Calculated properties

r²SCAN predicts that Li₂MnTeSe (No. 24) has an energy of formation of -1.06 eV per atom. r2SCAN+rVV10 gives MnS (P-3m1) an energy of formation of -1.05 eV per atom. When MnS (amorphous) is measured, the formation enthalpy is -51.1 kcal/mol, or -1.11 eV/atom (298 K, precipitated). r2SCAN+D4 gives LaIF₂ (No. 166) an energy of formation of -3.65 eV per atom. r2SCAN+rVV10 predicts that PdPb₂ (No. 140) has an energy of formation of -0.23 eV per atom. r²SCAN predicts that Lu₂O₂Se (No. 139) has an energy of formation of -3.29 eV per atom. HSE06 gives elpasolite Cs₂NaYF₆ (No. 225) an energy of formation of -3.46 eV per atom. PBE gives Ru₈H₃ (No. 164) (nonmagnetic calculation) an energy of formation of 0.07 eV per atom. r²SCAN gives Cs3MoO3 (R-3) an energy of formation of -1.68 eV per atom. r²SCAN predicts that BiCoIrO₆ (No. 149) has an energy of formation of -1.07 eV per atom. HSE06 gives CsLaSe₂ (No. 166) an energy of formation of -2.01 eV per atom. r2SCAN+rVV10 gives Ni₃GeBiS₂ (No. 12) an energy of formation of -0.31 eV per atom. r2SCAN+U predicts that Ti₂VO₅ (No. 15) has an energy of formation of -3.04 eV per atom. PBE gives Tl3Ag5Se4 (Pm) (no spin) an energy of formation of -0.19 eV per atom. PBE gives NaCoS2 (I-42d) an energy of formation of -0.58 eV per atom. r2SCAN+rVV10 gives MnVO₃-I an energy of formation of -2.45 eV per atom. PBE predicts that Pt₃Sn (No. 139) has an energy of formation of -0.34 eV per atom. In experiments on Pt3Sn (Pm-3m), the formation enthalpy is -200 kJ/mol (give or take 0.022, at 298 K, by direct calorimetry).